Computed values

Q: What does GGA-PBEsol give for Bi substituting for S in SrLa2S2F4 (I4/mmm) (1 in 8)?
A: The substitution energy is 4.9 eV.

Q: What does MS1 give for a (11-20)-oriented AgRb5As2 surface (R-3m) (8.9 Å film) (remark: doubtful: the gap is so narrow that the bands may be crossed or inverted)?
A: The theoretical smallest direct gap is 0.117 eV.

Task: estimate the rSCAN result for ordered Sr3Al0.5In0.5O (Fm-3m).
Answer: energy of formation -1.4 eV per atom

Task: estimate the PBEsol+D3(BJ) result for Cu5Ge (R32).
Answer: density of states within about 0.4 eV of the Fermi level 0.261 states/eV per atom

Q: What does PBEsol+DMFT give for Rh3Mn3LaP4 (P-6m2)?
A: The theoretical band gap is 0.0 eV.

Task: estimate the r²SCAN result for Si2OSe3 (C2/m) (remark: doubtful: it includes the strain energy of another functional's geometry).
Answer: energy of formation -1.0 eV per atom

Q: What does HISS give for NiPt (C2/m)?
A: The density of states within about 0.4 eV of the Fermi level is 0.324 states/eV per atom, the spin polarisation near the Fermi level is -27.41 % and the largest spin moment on one atom is 1.317 μB.
As measured, Ni0.5Pt0.5 (alloy, Fm-3m) has an ordered moment of 0.28 μB (for Ni, magnetic diffuse neutron scattering).

Q: What does HSE give for a (11-20)-oriented InZnAsSe surface (R3m) (8.3 Å film)?
A: The theoretical band gap is 2.0 eV.

Q: What does r²SCAN give for a (010)-oriented Cu3Co3Ta2 surface (Cm) (3.6 Å film) (remark: doubtful: it includes the strain energy of another functional's geometry)?
A: The surface energy is 2.2 J/m².

Q: What does rMGGAC give for a (010) film of InSn5 (about 14 Å thick ({110} on the underlying tetragonal axes), with Pb for the outermost Sn)?
A: The work function is 3.6 eV.

Task: estimate the HSEsol result for ordered SnSe0.75S0.25Te (Cm) (remark: doubtful: it includes the strain energy of another functional's geometry).
Answer: energy of mixing from SnSTe and SnSeTe in the P21/m structure 0.648 meV/atom

Task: estimate the v2-sregTM result for Sn_Cu in Cu3AsS4 (P-43m) (1 in 12).
Answer: density of states within about 0.4 eV of the Fermi level 0.406 states/eV per atom

Task: estimate the LDA result for the (11-20) surface of KInSbH (R3m) (13.6 Å film).
Answer: ionization potential 4.1 eV

Q: What does SevenNet-l3i5 (machine-learned potential) give for CrMn2CGe (I4/mcm)?
A: The lowest optical phonon at the zone centre (negative if imaginary) is 41.55 cm⁻¹.

Q: What does r2SCAN-L give for Pd_W^{0} in Pd9WMg2 (P4/mmm) (48-atom cell, from the pure elements) (remark: doubtful: it includes the strain energy of another functional's geometry)?
A: The defect formation energy is -0.1 eV.

Q: What does optPBE-vdW give for V_Ga^{0} (9-fold site) in Ga4Pt6Sr (P-6m2) (33-atom cell, from the pure elements) (remark: doubtful: it includes the strain energy of another functional's geometry)?
A: The defect formation energy is 1.1 eV.

Q: What does HSE12s give for Ge_O (site 1 of 4) in ZnBa2O3 (C2/c) (1 in 12)?
A: The theoretical widest gap near the Fermi level is 1.686 eV and the theoretical gap between filled and empty levels is 1.686 eV.

Task: estimate the GGA-PBEsol result for Zr_Y in AuYSi (P6_3mc) (1 in 8).
Answer: lattice constant a 4.224 Å, lattice constant c 7.668 Å, mean distance from the doped site to its 12 nearest neighbours 3.049 Å and change in volume per atom -1.191 %

Q: What does HISS give for CaSr2BN3 (P4/mmm)?
A: The theoretical smallest direct gap is 2.131 eV.

Q: What does PBEsol+DMFT give for Ga4Ag2VZr (P4mm)?
A: The largest lasting moment of a d shell in the paramagnet is 1.871 μB, the largest instantaneous moment of a d shell is 2.603 μB and the mass enhancement of the quasiparticles is 2.355.

Task: estimate the PBEsol+SOC result for KRbCoF6 (F-43m).
Answer: net moment 0.1 μB per atom

Task: estimate the GGA-PBEsol result for La_i^{0} in La8P3NTe4 (R-3m) (32-atom cell, from the pure elements).
Answer: defect formation energy 2.8 eV

Q: What does SG4 give for V_Ta^{0} (next to 4 Mo and 4 Ta) in Mo5Ta3 (R3m) (32-atom cell, Ta-rich)?
A: The defect formation energy is 3.6 eV.

Task: estimate the MACE-MPA-0 (machine-learned potential) result for AuIrHf4Si4 (P4/m).
Answer: volume 16 Å³ per atom